Simulation summary

1. HfY2CaO6 [Cm, #8]: HSE average volume per atom 14 Å³/atom
2. NiSr3H2O3 [Pmm2, #25]: r²SCAN average volume per atom 14 Å³/atom
3. CuY2Se3Br [P3m1, #156]: r2SCAN+rVV10 average volume per atom 26 Å³/atom
4. Ni3SeS [R3, #146]: GGA-PBE average volume per atom 14 Å³/atom
5. Sn4P3 [R-3m]: r²SCAN average volume per atom 23 Å³/atom
6. Ti2CrO5 [P-1, #2]: r2SCAN+U average volume per atom 11 Å³/atom; vs measured: Ti2CrO5 (C2/c): volume 10.37 Å³/atom (diffraction)
7. KAg2PS4 [I-42m]: r²SCAN average volume per atom 23 Å³/atom; vs measured: volume 22.56 Å³/atom (diffraction)
8. CaIBr [R-3, #148]: GGA-PBE average volume per atom 56 Å³/atom
9. MgS [R3m, #160]: r²SCAN average volume per atom 20 Å³/atom; vs measured: MgS (Fm-3m): volume 17.61 Å³/atom (diffraction)
10. tetragonal IrTi: GGA-PBE average volume per atom 15 Å³/atom; vs measured: volume 15.21 Å³/atom (diffraction)
11. AlNaK3H6 [P-3m1, #164]: r²SCAN average volume per atom 20 Å³/atom
12. VAg3O4 [P1, #1], NSP calculation: r²SCAN average volume per atom 15 Å³/atom; vs measured: VAg3O4 (C2/c): volume 14.58 Å³/atom (100 K, diffraction)
13. Zr4Rh [I4/m]: r²SCAN average volume per atom 21 Å³/atom
14. CsAuI2 [Pa-3], no spin: GGA-PBE average volume per atom 57 Å³/atom
15. Ta2W2GeC3 [P63/mmc], no spin: r²SCAN average volume per atom 12 Å³/atom
16. CoNiAc2O6 [P21/c, #14]: r2SCAN+U average volume per atom 12 Å³/atom
17. SrSnN2 [I-42d]: r2SCAN+rVV10 average volume per atom 17 Å³/atom
18. CuNaCl3 [Pnma, #62]: r²SCAN average volume per atom 21 Å³/atom
19. BiTl5O4 [P-1, #2]: r²SCAN average volume per atom 24 Å³/atom
20. Ni7O8 [P4/mmm, #123]: r2SCAN+U average volume per atom 9 Å³/atom
21. CoRbF4 [Cmcm, #63]: r2SCAN+U average volume per atom 16 Å³/atom
22. Bi2ZnRa2 [Ibam, #72]: r2SCAN+rVV10 average volume per atom 40 Å³/atom
23. Cs2LuScO4 [P-3m1]: r²SCAN average volume per atom 17 Å³/atom
24. Sm3K2H3S4 [P-3m1, #164]: r²SCAN average volume per atom 21 Å³/atom
25. vacancy-ordered double perovskite SnCs2Br6 [Fm-3m, #225]: vdW-DF3-opt2 average volume per atom 35 Å³/atom
26. Rb2CuMnF6 [I4/mmm]: r2SCAN+U average volume per atom 15 Å³/atom
27. ZnCu2Zr [Fm-3m, #225]: GGA-PBE average volume per atom 15 Å³/atom; vs measured: volume 14.75 Å³/atom (diffraction)
28. RuK2Br6 [I4/mmm, #139]: r²SCAN average volume per atom 31 Å³/atom
29. AlLaLi [Imma, #74]: r²SCAN average volume per atom 24 Å³/atom
30. LiVSiO4 [Imma]: r2SCAN+U average volume per atom 9 Å³/atom
31. AlNbMoO7 [R3]: r²SCAN average volume per atom 19 Å³/atom
32. Pb2BF6I [Cmm2, #35]: optB86b-vdW average volume per atom 19 Å³/atom